GW (G₀W₀@PBE) run on trigonal ordered GaSe0.75S0.25 in P3m1 finished: theoretical minimum direct energy gap = 1.849 eV
DFT-LDA run on orthorhombic Fe2SiO4 (iron orthosilicate) in Fmm2 finished: longest Si–neighbour distance in the first coordination sphere = 1.640 angstrom
PET-OMAD-S (machine-learned potential) run on Ti2V2AlN3 in P63mc finished: volume = 10.5 A^3/atom
optB88-vdW run on BiSbSeTe2, 2D sheet finished: enthalpy of formation = -0.18 eV/atom
PW91 run on Nb2CO2, 2D sheet finished: average DOS within approximately ±0.2 eV of the Fermi level = 0.200 states/eV per atom
DFT (PBE) run on orthorhombic Mo3ZrSi2Ge2 in Pmm2, under 12 GPa pressure finished: calculated density = 7.928 g/cm3, avg. NN distance rNN = 2.565 angstrom, mean Mo-site bond distance (CN = 12) = 2.793 angstrom
SevenNet-0 (machine-learned potential) run on rhombohedral AlInScYO6 in R3, uniaxially strained by +1.5% along [1-100] finished: E_strain = 1.462 meV per atom, tension-positive uniaxial stress = 2.560 GPa
DFT-LDA run on monoclinic VHfSe4 in Pc, (001)-plane biaxial strain: +1.5%, cell clamped out of plane finished: net magnetization = 0.17 μ_B/atom
r2SCAN meta-GGA run on tetragonal VZnSrO4 in I4mm finished: net magnetization = 0.14 μ_B/atom
MACE-MPA-0 (machine-learned potential) run on Fe2GaO4 in Imma, -1.2% biaxial strain in the (001) plane finished: volume = 11.3 A^3/atom
DFT (PBEsol) run on orthorhombic CdAg2GeSe4 in Aem2 finished: configurational energy (I-4 ordering taken as zero) = 5.176 meV per atom
PET-OMat-S (machine-learned potential) run on monoclinic PbSi4Ge5 in Cm finished: B0 = 61 GPa
RPBE run on hexagonal AgCo in P-6m2 finished: average DOS within approximately ±0.2 eV of the Fermi level = 0.979 states/eV per atom, mean Fermi velocity ⟨vF⟩ = 3.472 10⁵ m/s, spin polarization near the Fermi level = -70.76 %, largest local spin magnetic moment μ_spin = 1.876 μ_B
PW91 run on cubic HfN (hafnium nitride) in Fm-3m, in the InN lattice finished: C44 = 96.69 GPa, Hill-averaged Poisson ratio = 0.228, vL (polycrystal) = 5.006 km/s, transverse wave speed cT in a polycrystalline solid = 2.971 km/s, elastic Debye temperature θD = 416.0 K; vs measured: unstrained HfN (B1, Fm-3m): Debye temperature 421 K (calorimetric, computed per mole of metal atoms, not per mole of all atoms, low-temperature specific heat); unstrained HfN (Fm-3m): C44 150 GPa (295 K, neutron scattering), Poisson's ratio 0.28 (sound velocity)
rev-vdW-DF2 run on trigonal SiC (silicon carbide) in P3m1, under 1 GPa pressure finished: change in cell volume = -1.107 %
DFT (PBE) run on rhombohedral Al2CuTi in R3m finished: average DOS within approximately ±0.2 eV of the Fermi level = 0.605 states/eV per atom, intraband plasma frequency ωp (isotropic average) = 3.990 eV, basal-plane Drude plasma energy ħω_p = 4.589 eV, bare c-axis plasma frequency ωp,c = 2.377 eV, orientation-averaged ρλ product = 15.11 10⁻¹⁶ Ω m², resistivity–mean free path product in the basal plane = 12.17 10⁻¹⁶ Ω m²
SevenNet-0 (machine-learned potential) run on tetragonal Sn2Co3Ag3 in P4mm finished: lowest zone-centre optic mode frequency (negative when imaginary) = 26.24 1/cm
PBE0 run on tetragonal lead titanate in P4mm, under 5 GPa pressure finished: theoretical minimum direct energy gap = 3.699 eV
DFT (PBEsol) run on anduoite (ruthenium diarsenide), under 16 GPa pressure finished: volume = 15.3 A^3/atom; vs measured: RuAs2 (Pnnm) at ambient pressure: volume 16.61 Å³/atom (diffraction)
PBE+D3(BJ) run on 1T-hafnium diselenide in P-3m1, +0.75% shear, axes [11-20] and [0001] finished: E_strain = 0.059 meV per atom, τ_shear = 0.110 GPa
DFT (PBE) run on rhombohedral Nb2Ti5C3N4 in R3m, under 16 GPa pressure finished: unit cell dimension a = 3.006 angstrom, c-axis lattice parameter = 51.89 angstrom, calculated density = 6.344 g/cm3, avg. NN distance rNN = 2.116 angstrom, shortest bond length from N to its first coordination sphere = 2.075 angstrom, longest N–neighbour distance in the first coordination sphere = 2.197 angstrom
GFN1-xTB (tight binding) run on tetragonal ordered Ge0.75Si0.25 in P-4m2, uniaxially strained by +1% along [001] finished: E_strain = 0.541 meV per atom, tension-positive uniaxial stress = 0.730 GPa
RPBE run on MgZnBr4 in Cmmm finished: lowest zone-centre optic mode frequency (negative when imaginary) = -50.85 1/cm
PET-OMat-S (machine-learned potential) run on monoclinic NiPt2IrSi4 in Pm, under biaxial strain of +1.5% in the (100) plane finished: E_strain = 6.217 meV per atom, half-trace of the in-plane stress tensor (compression negative) = 4.505 GPa